Calculated properties

Zr2FeP2 (P21/m) was studied in r2SCAN+rVV10, where its largest atomic magnetic moment equals 1.86 μ_B, its saturation magnetisation μ_0M_s equals 0.25 T, its abs(P(EF)) equals 32 % and its lowest energy among non-FM spin configurations, referenced to FM equals 5.4 meV per magnetic atom.
full-Heusler Fe2NbGa was studied in r²SCAN, where its largest atomic magnetic moment equals 2.21 μ_B, its saturation magnetisation μ_0M_s equals 0.00 T, its abs(P(EF)) equals 0.0 % and its lowest energy among non-FM spin configurations, referenced to FM equals -194 meV per magnetic atom.
Within r²SCAN, tetragonal Li5YbMgBi3 (I4mm) (remark: the magnetic order is undecided) is found to have a largest atomic magnetic moment of 0.16 μ_B, a saturation magnetisation μ_0M_s of 0.01 T, an abs(P(EF)) of 90 % and a lowest energy among non-FM spin configurations, referenced to FM of 3 meV per magnetic atom.
Within r²SCAN, PbCu2O3 (Cmme) is found to have a largest atomic magnetic moment of 0.57 μ_B, a saturation magnetisation μ_0M_s of 0.00 T and a lowest energy among non-FM spin configurations, referenced to FM of -65 meV per magnetic atom.
Within r2SCAN+rVV10, orthorhombic LaVS3 (Pnma) (remark: the magnetic order is undecided) is found to have a largest atomic magnetic moment of 1.67 μ_B, a saturation magnetisation μ_0M_s of 0.24 T and a lowest energy among non-FM spin configurations, referenced to FM of 0.0 meV per magnetic atom.
Ba4FeO5 (Cmcm) was studied in r2SCAN+U, where its largest atomic magnetic moment equals 3.35 μ_B and its lowest energy among non-FM spin configurations, referenced to FM equals -52.9 meV per magnetic atom.
orthorhombic Cs2KOsO6 (Cmcm) was studied in r²SCAN (remark: the magnetic order is undecided), where its largest atomic magnetic moment equals 0.80 μ_B, its saturation magnetisation μ_0M_s equals 0.06 T and its lowest energy among non-FM spin configurations, referenced to FM equals 0.0 meV per magnetic atom.
Within r2SCAN+rVV10, FeWCl7 (Ama2) is found to have a largest atomic magnetic moment of 3.53 μ_B, a saturation magnetisation μ_0M_s of 0.00 T and a lowest energy among non-FM spin configurations, referenced to FM of -51 meV per magnetic atom.
Within r²SCAN, Sr2CuFeO6 (P4/mmm) is found to have a largest atomic magnetic moment of 2.83 μ_B, a saturation magnetisation μ_0M_s of 0.00 T, an abs(P(EF)) of 0.0 % and a lowest energy among non-FM spin configurations, referenced to FM of -10 meV per magnetic atom.
TiVH4 (P4/mmm) was studied in r²SCAN, where its largest atomic magnetic moment equals 1.34 μ_B, its saturation magnetisation μ_0M_s equals 0.49 T, its abs(P(EF)) equals 4 % and its lowest energy among non-FM spin configurations, referenced to FM equals 50 meV per magnetic atom.
Within r²SCAN, tetragonal Na4NiO4 (P-421c) is found to have a largest atomic magnetic moment of 2.00 μ_B, a saturation magnetisation μ_0M_s of 0.41 T, an abs(P(EF)) of 100 % and a lowest energy among non-FM spin configurations, referenced to FM of 6 meV per magnetic atom.
Within r2SCAN+rVV10, tetragonal Mn2NiBe (P4mm) is found to have a largest atomic magnetic moment of 3.60 μ_B, a saturation magnetisation μ_0M_s of 0.00 T and an abs(P(EF)) of 0.0 %.
Within r²SCAN, MnNiBi (P4/nmm) is found to have a largest atomic magnetic moment of 4.02 μ_B, a saturation magnetisation μ_0M_s of 0.94 T, an abs(P(EF)) of 19 % and a lowest energy among non-FM spin configurations, referenced to FM of 63 meV per magnetic atom.
monoclinic TcOCl2·2H2O (C2/m) was studied in r2SCAN+rVV10 (remark: the magnetic order is undecided), where its largest atomic magnetic moment equals 0.25 μ_B, its saturation magnetisation μ_0M_s equals 0.04 T, its abs(P(EF)) equals 6 % and its lowest energy among non-FM spin configurations, referenced to FM equals 3 meV per magnetic atom.
Within r²SCAN, cubic Rb2MnGeCl6 (Fm-3m) is found to have a largest atomic magnetic moment of 4.38 μ_B, a saturation magnetisation μ_0M_s of 0.00 T and a lowest energy among non-FM spin configurations, referenced to FM of -12 meV per magnetic atom.
Ba2MnTiO6 (R-3m) was studied in r²SCAN, where its largest atomic magnetic moment equals 2.46 μ_B, its saturation magnetisation μ_0M_s equals 0.00 T and its lowest energy among non-FM spin configurations, referenced to FM equals -19 meV per magnetic atom.
cubic RbTiF3 (Pm-3m) was studied in r²SCAN, where its largest atomic magnetic moment equals 1.38 μ_B and its saturation magnetisation μ_0M_s equals 0.00 T.
orthorhombic ScU2B3N3 (Cmcm) was studied in r²SCAN, where its largest atomic magnetic moment equals 1.39 μ_B, its saturation magnetisation μ_0M_s equals 0.00 T, its abs(P(EF)) equals 0.0 % and its lowest energy among non-FM spin configurations, referenced to FM equals -8.2 meV per magnetic atom.
Within r²SCAN, tetragonal ScMn2B2 (I4/mmm) is found to have a largest atomic magnetic moment of 2.44 μ_B, a saturation magnetisation μ_0M_s of 0.00 T, an abs(P(EF)) of 0.0 % and a lowest energy among non-FM spin configurations, referenced to FM of -184 meV per magnetic atom.
Within r2SCAN+rVV10, double perovskite Sr2CoTeO6 is found to have a largest atomic magnetic moment of 2.53 μ_B, a saturation magnetisation μ_0M_s of 0.00 T and a lowest energy among non-FM spin configurations, referenced to FM of -21 meV per magnetic atom. In experiments on it, the ordered moment is 2.25 μB (for Co, 4 K, neutron powder diffraction).
tetragonal YFeSnH (P4/nmm) was studied in r²SCAN (remark: the magnetic order is undecided), where its largest atomic magnetic moment equals 2.97 μ_B, its saturation magnetisation μ_0M_s equals 0.50 T, its abs(P(EF)) equals 0.0 % and its lowest energy among non-FM spin configurations, referenced to FM equals 3 meV per magnetic atom.
cubic WCr6Pt (Pm-3) was studied in r²SCAN, where its largest atomic magnetic moment equals 2.35 μ_B, its saturation magnetisation μ_0M_s equals 0.00 T, its abs(P(EF)) equals 0.0 % and its lowest energy among non-FM spin configurations, referenced to FM equals -151 meV per magnetic atom.
Within r²SCAN, cubic LuRu2 (Fd-3m) is found to have a largest atomic magnetic moment of 0.19 μ_B, a saturation magnetisation μ_0M_s of 0.07 T, an abs(P(EF)) of 41 % and a lowest energy among non-FM spin configurations, referenced to FM of 3 meV per magnetic atom.
CdFe2CrO6 (P1) was studied in r2SCAN+U, where its largest atomic magnetic moment equals 3.90 μ_B, its saturation magnetisation μ_0M_s equals 0.22 T and its lowest energy among non-FM spin configurations, referenced to FM equals -142 meV per magnetic atom.
Within r²SCAN, CeSi2 (P6/mmm) is found to have a largest atomic magnetic moment of 0.73 μ_B, a saturation magnetisation μ_0M_s of 0.00 T, an abs(P(EF)) of 0.0 % and a lowest energy among non-FM spin configurations, referenced to FM of -22 meV per magnetic atom.
orthorhombic KLiMn2O4 (Immm) was studied in r2SCAN+U+rVV10, where its largest atomic magnetic moment equals 3.26 μ_B, its saturation magnetisation μ_0M_s equals 0.00 T and its lowest energy among non-FM spin configurations, referenced to FM equals -76 meV per magnetic atom.
hexagonal MnOsAs (P-62m) was studied in r²SCAN, where its largest atomic magnetic moment equals 3.91 μ_B, its saturation magnetisation μ_0M_s equals 1.05 T, its abs(P(EF)) equals 35 % and its lowest energy among non-FM spin configurations, referenced to FM equals 10 meV per magnetic atom.
triclinic ScTi8Cl18 (P1) was studied in r2SCAN+U+rVV10, where its largest atomic magnetic moment equals 1.70 μ_B and its saturation magnetisation μ_0M_s equals 0.02 T.
Within PBE, tetragonal MnS (P4/nmm) is found to have a largest atomic magnetic moment of 3.37 μ_B, a saturation magnetisation μ_0M_s of 0.00 T and a lowest energy among non-FM spin configurations, referenced to FM of -308.1 meV per magnetic atom. Experimentally, MnS (Fm-3m) has an ordered moment of 4.54 μB (powder, for Mn, 4.2 K, neutron diffraction).
Within r²SCAN, rhombohedral Zr2Mn3Cu (R-3m) is found to have a largest atomic magnetic moment of 3.42 μ_B, a saturation magnetisation μ_0M_s of 0.89 T, an abs(P(EF)) of 20 % and a lowest energy among non-FM spin configurations, referenced to FM of 22 meV per magnetic atom.
orthorhombic LiMoF4 (Pbcn) was studied in r2SCAN+U, where its largest atomic magnetic moment equals 1.70 μ_B, its saturation magnetisation μ_0M_s equals 0.00 T and its lowest energy among non-FM spin configurations, referenced to FM equals -1 meV per magnetic atom.
tetragonal LaMnSiF (P4/nmm) was studied in r2SCAN+rVV10, where its largest atomic magnetic moment equals 3.59 μ_B, its saturation magnetisation μ_0M_s equals 0.00 T, its abs(P(EF)) equals 0.0 % and its lowest energy among non-FM spin configurations, referenced to FM equals -274.3 meV per magnetic atom.